Calculated properties

At the SevenNet-l3i5 (machine-learned potential) level, CuSO4 [Pmn21] shows a mean atomic volume of 12.7 Å³/atom. Experimentally, CuSO4 (Pnma) has a volume of 11.30 Å³/atom (diffraction).